TaV6Mo2 (C2/m) was studied in DFT (r2SCAN), where its ⟨q_Bader⟩(Ta) equals 0.02 e, its ⟨q_Bader⟩(V) equals 0.30 e and its ⟨q_Bader⟩(Mo) equals -0.92 e.
CrMnIr6 (P4/mmm) was studied in DFT (r2SCAN), where its intraband plasma frequency equals 5.59 eV, its root-mean-square Fermi velocity equals 4.58 ×10⁵ m/s, its product of electrical resistivity ρ and carrier mean free path λ equals 8.17 ×10⁻¹⁶ Ω m², its lowest free-carrier plasma energy equals 5.07 eV, its maximum Drude plasma frequency equals 5.82 eV and its ρλ along the most favorable axis equals 7.55 ×10⁻¹⁶ Ω m².
Within DFT (r2SCAN), La2Ge5 (Cmmm) is found to have an intraband plasma frequency of 3.42 eV, a root-mean-square Fermi velocity of 6.01 ×10⁵ m/s, a product of electrical resistivity ρ and carrier mean free path λ of 28.4 ×10⁻¹⁶ Ω m², a lowest free-carrier plasma energy of 0.98 eV, a maximum Drude plasma frequency of 4.35 eV and a ρλ along the most favorable axis of 18.6 ×10⁻¹⁶ Ω m².
VP4O12 (C2/m) was studied in r²SCAN+U, where its hole effective mass along the c axis equals 2.2 m_e.
In the lab, TiC (Fm-3m) shows a shear modulus of 186 GPa (single crystal, 298 K, carbon-deficient, C/Ti 0.91), a Young's modulus of 473 GPa (nanoindentation), a Poisson's ratio of 0.184, a density of 4.93 g/cm³ (cubic, 293 K) and a bulk modulus of 242.2 GPa (rock-salt). rock-salt TiC (Fm-3m) was studied in DFT (r2SCAN), where its G-modulus equals 193 GPa, its Young's modulus (Y) equals 466 GPa, its lateral contraction ratio ν equals 0.21, its ρ equals 4.91 g cm⁻³, its hydrostatic bulk modulus equals 264 GPa and its AU equals 0.00.
Within r²SCAN+U, SrCa7Mn5Ti3O22 (P1) is found to have a 3d-projected electron count per Mn site in the occupied bands of 4.9, an occupied Mn 3d band centre relative to the VBM of -3.87 eV, a 3d-projected electron count per Ti site in the occupied bands of 2.0, an occupied Ti 3d band centre relative to the VBM of -3.94 eV, a 2p-projected electron count per O site in the occupied bands of 5.1 and an occupied O 2p band centre relative to the VBM of -2.98 eV.
Hf3Ru3GeSi2 (P-62m) was studied in DFT (r2SCAN), where its Re εr at 633 nm wavelength equals 12 and its imaginary permittivity ε″ at 633 nm equals 21.
La3Ga5 (Cmcm) was studied in DFT (r2SCAN), where its formation energy per atom equals -0.7 eV per atom.